| Compound | Space group | Case | measured | Theory | Remark | Result |
|---|---|---|---|---|---|---|
| hafnium molybdenum tungsten nitride HfMoWN₃ | Imm2 | under 5 GPa | - | PBEsol+DMFT | - | largest long-lived d-shell local moment in the paramagnetic state 0.150 Bohr magnetons; highest instantaneous on-site magnetic moment of the d electrons 1.675 Bohr magnetons; QP mass enhancement 1.085 |
| HgZn₃S₃Te | P3m1 | - | - | PET-MAD-S 1.6+D3(BJ) (machine-learned potential) | - | E_form -0.7 eV per atom |
| barium titanium phosphide BaTiP₂ | R3̄m | in the BaHfP₂ lattice | - | DFT-PBEsol | - | average DOS within approximately ±0.2 eV of the Fermi level 0.292 states/eV per atom; ⟨v_F⟩ 4.621 10⁵ m/s |
| sodium indium gallium telluride Na₂InGaTe₄ | I4̄2m | - | - | hybrid DFT (HSE06) | - | E_form -0.7 eV per atom |
| hcp elemental rhodium | - | - | - | MEAM (force field) | - | structural energy difference ΔE relative to the fcc phase 32.99 meV/atom |
| Rb₂FeSe₂O₆ | R3̄m | - | - | DFT (r2SCAN) | doubtful | CBM effective mass 6.28 m_e |
| titanium tungsten oxide Ti₃WO₈ | Immm | - | - | mBEEF | doubtful: it includes the strain energy of another functional's geometry | E_form -2.9 eV per atom |
| uranium iron selenide UFeSe₃ | Cmcm | - | - | PBEsol+SOC | doubtful | calculated band-gap energy 0.0 eV |
| KBaTeF | P4/nmm | - | - | hybrid DFT (HSE06) | - | calculated band-gap energy 3.0 eV |
| VFeIrNi | Pmmm | -1% biaxial strain in the (001) plane | - | DFT (r2SCAN) | doubtful | calculated band-gap energy 0.0 eV |
| C₆H₄BrNO | P2₁/c | under 4 GPa | - | DFT (LDA) | - | CBM effective mass 3.75 m_e |
| barium tetragermanate (BaGe₄O₉) | P321 | -1.6% isotropic strain within the (112̄0) plane | unstrained BaGe4O9 (P3): volume 13.17 Å³/atom (diffraction) | r2SCAN+rVV10 | - | volume 13 Å3/atom |
| Si3Ge6C | R3m | +2% uniaxial strain along [0001] | - | DFT (r2SCAN) | - | volume 20 Å3/atom |
| BaZrO3 | R-3 | - | BaZrO3 (cubic perovskite, Pm-3m): smallest direct gap 4.86 eV (UV-visible transmittance) | DD-RSH-CAM | - | calculated smallest direct gap 7.150 eV |
| intermetallic Ba₂SnBi₂ | Cmc2₁ | - | - | PET-OMat-S (machine-learned potential) | - | volume 42 Å3/atom |
| intermetallic Ba₂CdIn₇ | P4̄m2 | - | - | DFT (r2SCAN) | - | ρ 6.619 g cm⁻³; average distance from each atom to its closest neighbor 3.074 Å; unit-cell edge length a 4.951 Å; unit-cell edge length c 12.19 Å; avg. NN distance at the Cd site (4 neighbors) 2.953 Å |